Computed values

[CHGNet 0.3.0 (machine-learned potential)] TiZrHfO6 [P3m1] (remark: without LO-TO splitting): highest optical phonon frequency at Γ = 625 cm⁻¹
[CHGNet 0.3.0 (machine-learned potential)] TaS2, sheet, +0.8% biaxial strain in its plane (remark: without LO-TO splitting): highest optical phonon frequency at Γ = 326 cm⁻¹
[PET-OMAD-S+D3(BJ) (machine-learned potential)] BiSbSe3 [R3m] (remark: without LO-TO splitting): highest optical phonon frequency at Γ = 200 cm⁻¹
[r2SCAN] B1 ZrN, biaxially strained by +1.5% in the (110) plane (remark: without LO-TO splitting): highest optical phonon frequency at Γ = 481 cm⁻¹
[r2SCAN] Mg2STe [P3m1] (remark: without LO-TO splitting): highest optical phonon frequency at Γ = 350 cm⁻¹
[MACE-MPA-0 (machine-learned potential)] FeMnTi2 [P4/mmm] (remark: without LO-TO splitting): highest optical phonon frequency at Γ = 322 cm⁻¹
[non-SCC DFTB (tight binding)] SiO2 [P6422], +4.5% biaxial strain in the (0001) plane, other dimensions held (remark: without LO-TO splitting): highest optical phonon frequency at Γ = 1099 cm⁻¹; vs lab value: unstrained SiO2 (P42/mnm): highest zone-centre phonon 966.2 cm⁻¹ (Raman)
[AM05] Cd2AsCl [P3m1] (remark: without LO-TO splitting): highest optical phonon frequency at Γ = 219 cm⁻¹
[PBEsol] Ga2InAs2Sb [Imm2], biaxially strained by -2% in the (001) plane (remark: without LO-TO splitting): highest optical phonon frequency at Γ = 262 cm⁻¹
[rev-vdW-DF2] GeSSe [P3m1] (remark: without LO-TO splitting): highest optical phonon frequency at Γ = 331 cm⁻¹
[SevenNet-0 (machine-learned potential)] ordered PtSb0.5As0.5 [P-6m2] (remark: without LO-TO splitting): highest optical phonon frequency at Γ = 141 cm⁻¹
[PET-OMat-S (machine-learned potential)] ordered Zr2In0.5Al0.5C [P-6m2] (remark: without LO-TO splitting): highest optical phonon frequency at Γ = 564 cm⁻¹
[PBEsol] ordered HfSn0.5Ge0.5O4 [Immm], -1.2% axial strain in the [100] direction (remark: without LO-TO splitting): highest optical phonon frequency at Γ = 787 cm⁻¹
[PBEsol] ordered Sc0.5Al0.5N [P3m1] (remark: without LO-TO splitting): highest optical phonon frequency at Γ = 662 cm⁻¹
[MACE-MPA-0 (machine-learned potential)] MgHg2Te3 [P3m1] (remark: without LO-TO splitting): highest optical phonon frequency at Γ = 235 cm⁻¹
[PBEsol] ordered Ga0.5Al0.5As0.5Sb0.5 [R3m], shear strain of +6.75% between the [0001] and [1-100] directions (remark: without LO-TO splitting): highest optical phonon frequency at Γ = 350 cm⁻¹